Computed values

At the strained cells' levels (r²SCAN, without spin-orbit coupling) level, CaIr2P2 [P3221] shows a deformation potential constant E1 for electrons of 2.0 eV. At the PBEsol level, Al₂BiSb [I-42d] (temperature: 300) shows a lattice thermal conductivity along the most conductive direction at 300 K from the Boltzmann transport equation with PBEsol of 13.21 W/(m K), a directionally averaged isotopically pure lattice thermal conductivity κ_lat at 300 K from the Boltzmann transport equation with the PBEsol functional of 12.62 W/(m K), a τ_4ph⁻¹/τ_tot⁻¹ of heat-carrying modes (300 K, BTE, PBEsol) of 17.3 %, a PBEsol BTE phonon MFP at 50% thermal conductivity accumulation at 300 K of 301.8 nm, an a-axis lattice thermal conductivity at 300 K (BTE, PBEsol) of 13.21 W/(m K) and a lattice thermal conductivity along the b axis at 300 K from the Boltzmann transport equation with PBEsol of 13.21 W/(m K). At the Eliashberg theory (on r²SCAN's linear response, with PBEsol's spin-orbit correction) level, HfZrN [P3m1] shows a Sommerfeld coefficient γ (r2SCAN, SOC-corrected where applicable) of 11.74 mJ/(mol K²), an anisotropic Eliashberg Tc with the r2SCAN functional (incl. SOC correction, if any) of 7.6 K, an electron-phonon interaction constant λ of 0.77, an isotropic Eliashberg Tc of 6.5 K, a relative spread of the superconducting gap over the Fermi surface (r2SCAN, with any SOC correction) of 56 % and a r2SCAN London penetration depth λL in the clean limit, including any SOC correction of 67 nm. At the r2SCAN level, YPd₇As₂ [I4/mmm] shows a net magnetic moment μ of 0.0 Bohr magnetons per atom. At the r²SCAN+rVV10 level, 4H-PbI2 [P63mc] shows a lattice thermal conductivity along the most conductive direction at 300 K (BTE, r2SCAN) of 0.87 W/(m K). At the r2SCAN level, Sc₆GeS₅ [C2/m] shows a lowest principal value of ρe-ph at 300 K from r2SCAN with any correction for spin-orbit interaction of 23.87 μΩ·cm. According to HSE06, La₃In₅O₁₂ [Ia-3d] has a net magnetic moment μ of 0.0 Bohr magnetons per atom. At the r²SCAN+rVV10 level, delafossite LaCuO₂ [R-3m] shows a calculated bandgap energy of 2.7 eV. According to anisotropic Eliashberg theory in r²SCAN, Y3PdAl3Ge2 [P-62m] has an anisotropic Eliashberg Tc with the r2SCAN functional (incl. SOC correction, if any) of 1.1 K. At the r²SCAN+U level, Na3NbO4 [Pmn21] shows a density of 2.99 g/cm3 and a formation energy with respect to competing phases of 44 meV/atom. When Na3NbO4 (form A, monoclinic, C2/m) is measured, the density is 3.84 g/cm³ (X-ray density, Z = 8, X-ray powder diffraction). According to r2SCAN, CsNdCdTe₃ [Cmcm] has a mean atomic volume of 40 Å³ per atom. When it is measured, the volume is 38.20 Å³/atom (293 K, diffraction). At the r2SCAN level, D022 VPt₃ [I4/mmm] shows a ΔEf of -0.5 eV atom⁻¹. Measurements on it find a formation enthalpy of -110 kJ/mol (direct synthesis calorimetry at 1473 K). At the G₀W₀@r²SCAN level, CdZnTe₂ [I-42d] shows a Nv*K* (holes, G_0W_0) of 1.6, a single-shot GW effective mass of holes in the lightest direction of 0.49 m_0, a mh* (G0W0, heaviest direction) of 0.50 m_0, an assured hole Fermi-surface complexity factor Nv*K* at the G₀W₀ level of 1.6 and an assured m*_DOS,h (G₀W₀) of 0.66 m_0. At the HSE06 level, Mg3HgO4 [Cm] shows a mean atomic volume of 13 Å³ per atom. At the r2SCAN level, AuInSe₂ [Cc] shows a mean atomic volume of 28 Å³ per atom. According to r²SCAN+U, MgMo₂O₅ [Cmcm] has a modulus of rigidity of 60 GPa and a Young's modulus (Y) of 160 GPa.